[vdW-DF-cx] calcium silicon nitride (Pbca, #61): lattice constant a = 5.102 Å, lattice constant b = 10.158 Å, lattice constant c = 14.848 Å; vs measured: a = 5.123, b = 10.207, c = 14.823 Å (150 K, diffraction, on the paper's own axes)
[vdW-DF-cx] copper diphosphide (P21/c, #14): lattice constant a = 5.765 Å, lattice constant b = 4.786 Å, lattice constant c = 7.471 Å, cell angle β = 112.82 degrees; vs measured: a = 5.8, b = 4.806, c = 7.526 Å (X-ray diffraction, on the paper's own axes)
[RPBE] thallium tetrathiophosphate (Pnma, #62) (remark: it relaxed far from the starting structure): energy of formation = -0.45 eV/atom
[BLYP] OsTe2 (Pa-3): lattice constant a = 6.614 Å; vs measured: a = 6.425 Å (C2)
[r²SCAN+D4] Co3Al2Si3O12 (Ia-3d): isotropic shear modulus = 97.0 GPa, isotropic Young's modulus = 249 GPa, isotropic Poisson's ratio = 0.284, elastic constant C11 = 326 GPa, elastic constant C12 = 125 GPa, elastic constant C13 = 125 GPa
[PBE0] zirconium triselenide (P21/m, #11): computed band gap = 2.00 eV; vs measured: optical gap = 1.25 eV (ZrSe3 type)
[BLYP] cubic perovskite rubidium cobalt fluoride: lattice constant a = 4.220 Å; vs measured: a = 4.127 Å
[PBE0] Ti2GaN MAX phase: volume = 12.7 Å³/atom
[hybrid DFT (HSE06)] GdAg2 (I4/mmm): lattice constant a = 3.780 Å, lattice constant c = 9.339 Å; vs measured: a = 3.726 Å (C11 type)
[HSEsol] beta-germanium nitride (P63/m, #176): computed least direct gap = 3.89 eV
[evGW0] boron subphosphide (R-3m, #166), at the r²SCAN equilibrium geometry: computed least direct gap = 3.74 eV
[DFT-PBEsol] I6 Pb5 S2 (C2/m, #12): volume = 35.0 Å³/atom; vs measured: volume = 35.26 Å³/atom (diffraction)